First-principles data

r2SCAN predicts that In(Sn) in SnCu2MgTe4 (space group I-42m) (1 in every 4 substituted) has a lattice constant a of 6.204 Å, a lattice constant c of 12.44 Å, a mean distance from the doped site to its 4 nearest neighbours of 2.802 Å and a change in volume per atom of -0.208 %.

r2SCAN gives Mg(Ca) in ordered Ba0.5Ca0.5AgZn (space group C2/m) (1 in every 4 substituted) a lattice constant a of 8.142 Å, a lattice constant b of 4.697 Å, a lattice constant c of 7.803 Å, a mean distance from the doped site to its 12 nearest neighbours of 3.022 Å and a change in volume per atom of -2.059 %.

r2SCAN gives Nb(Ti) (next to 10 Au) in Au5Ti3 (space group P4/mmm) (Nb doping level: 16.7%) a lattice constant a of 3.445 Å, a lattice constant c of 11.53 Å, a mean distance from the doped site to its 10 nearest neighbours of 2.839 Å and a change in volume per atom of 0.830 %.

r2SCAN gives a nanosheet of Si2Te3 (silicon telluride) a lattice constant a of 6.804 Å and a height between the outermost atoms of 3.634 Å.

r2SCAN predicts that CuV2 (space group Fmmm) has a lattice constant a of 3.178 Å, a lattice constant b of 3.836 Å, a lattice constant c of 12.45 Å, a density of 7.237 g/cm³, a mean distance to the nearest neighbour of 2.491 Å and a mean distance from V to its 14 nearest neighbours of 2.719 Å.

HSE06 gives ordered Hg0.375Zn0.625S0.375Se0.625 (space group P3m1) a lattice constant a of 4.078 Å and a lattice constant c of 26.86 Å.

r2SCAN+D3(BJ) gives Sn(Ga) in ordered In0.75Ga0.25Se (space group Pmm2) (1 in every 4 substituted) a lattice constant a of 4.008 Å, a lattice constant b of 16.82 Å, a lattice constant c of 6.869 Å, a mean distance from the doped site to its 4 nearest neighbours of 2.706 Å and a change in volume per atom of 1.460 %.

Experiment gives SnSe2 (P-3m1) a = 3.811, c = 6.137 Å (powder X-ray diffraction). r2SCAN+D3(BJ) predicts that 1T-tin diselenide has a lattice constant a of 3.824 Å and a lattice constant c of 6.227 Å.

When ZrS (P4/nmm) is measured, a = 3.55, c = 6.31 Å (tetragonal). r2SCAN predicts that ZrS (zirconium monosulfide) (space group P4/nmm) has a lattice constant a of 3.590 Å, a lattice constant c of 5.587 Å, a density of 5.688 g/cm³, a mean distance to the nearest neighbour of 2.622 Å and a mean distance from S to its 6 nearest neighbours of 2.679 Å.

r2SCAN predicts that Nb substituting for Ta in Ti3TaIn2 (space group P4/mmm) (1 in 4) has a lattice constant a of 3.315 Å, a lattice constant c of 10.12 Å, a mean distance from the doped site to its 8 nearest neighbours of 2.771 Å and a change in volume per atom of 0.064 %.

r2SCAN predicts that a vanadium substitutional on niobium in Nb3Te4 (space group P63/m) (1 in every 12 substituted) has a lattice constant a of 10.77 Å, a lattice constant c of 3.652 Å, a mean distance from the doped site to its 8 nearest neighbours of 2.836 Å and a change in volume per atom of -0.807 %.

r2SCAN predicts that Sc(Ti) in Ag4Ti (space group C2/m) (1 in every 6 substituted) has a lattice constant a of 9.236 Å, a lattice constant b of 3.977 Å, a lattice constant c of 6.530 Å, a mean distance from the doped site to its 12 nearest neighbours of 2.905 Å and a change in volume per atom of 0.805 %.

r2SCAN predicts that IrRh8 (space group I4/mmm) has a lattice constant a of 8.071 Å, a lattice constant c of 3.804 Å, a density of 13.61 g/cm³, a mean distance to the nearest neighbour of 2.677 Å and a shortest distance between two atoms of 2.669 Å.

Experimentally, Pd2Mo3N (P4132) has a = 6.818 Å (powder, X-ray diffraction). r2SCAN predicts that filled beta-Mn-type Pd2Mo3N has a lattice constant a of 6.824 Å, a density of 10.76 g/cm³, a mean distance to the nearest neighbour of 2.283 Å and a shortest distance between two atoms of 2.140 Å.

r2SCAN gives FeV11 (space group Immm) a lattice constant a of 4.202 Å, a lattice constant b of 5.921 Å, a lattice constant c of 12.43 Å, a density of 6.617 g/cm³, a mean distance to the nearest neighbour of 2.524 Å and a shortest distance between two atoms of 2.499 Å.

When K2MnCl6 (Fm-3m) is measured, a = 9.645 Å (powder) and the density is 2.56 g/cm³ (K2PtCl6 type, powder, X-ray density). r2SCAN predicts that K2MnCl6 (potassium hexachloromanganate(IV)) (space group Fm-3m) has a lattice constant a of 9.695 Å, a density of 2.521 g/cm³, a mean distance to the nearest neighbour of 2.534 Å and a mean distance from Cl to its nearest neighbour of 2.278 Å.

PBEsol gives Bi(Sn) in Sn2OFBr (space group C2/m) (1 in every 12 substituted) a lattice constant a of 5.660 Å, a lattice constant b of 12.22 Å, a lattice constant c of 5.698 Å, a mean distance from the doped site to its 4 nearest neighbours of 2.386 Å and a change in volume per atom of -0.211 %.

Experiment gives Al10Mn3 (P63/mmc) a = 7.543, c = 7.898 Å. r2SCAN predicts that phi-Al10Mn3 has a lattice constant a of 7.502 Å and a lattice constant c of 7.838 Å.

HSE06 predicts that Ba4Te2PS7 (space group Cm) (middle dopant–dopant configuration) has a lattice constant a of 14.49 Å, a lattice constant b of 13.35 Å, a lattice constant c of 9.519 Å and a shortest distance between the two P atoms of 4.260 Å.

r2SCAN predicts that BiSn2Ga2 (space group P4/mbm) has a lattice constant a of 8.697 Å, a lattice constant c of 3.321 Å, a density of 7.746 g/cm³, a mean distance to the nearest neighbour of 3.077 Å and a shortest distance between two atoms of 3.033 Å.

r2SCAN predicts that Ni(Cu) in wurtz-stannite copper zinc silicon sulfide (1 in every 8 substituted) has a lattice constant a of 7.290 Å, a lattice constant b of 6.406 Å, a lattice constant c of 6.122 Å, a mean distance from the doped site to its 4 nearest neighbours of 2.263 Å and a change in volume per atom of -0.249 %.

r2SCAN predicts that TiNb5Al2C4 (space group P3m1) has a lattice constant a of 3.122 Å and a lattice constant c of 19.00 Å.

r2SCAN+rVV10 gives Sb(Te) (site 2 of 2) in ordered WSe1.5Te0.5 (space group P3m1) (Sb doping level: 16.7%) a lattice constant a of 3.355 Å, a lattice constant c of 26.89 Å, a mean distance from the doped site to its 3 nearest neighbours of 2.779 Å and a change in volume per atom of -0.323 %.

r2SCAN+D3(BJ) gives ordered PtSe1.8Te0.2 (space group Cm) a lattice constant a of 12.29 Å, a lattice constant b of 3.765 Å, a lattice constant c of 14.03 Å, a density of 9.424 g/cm³, a mean distance to the nearest neighbour of 2.522 Å and a β of the conventional cell of 100.3 °.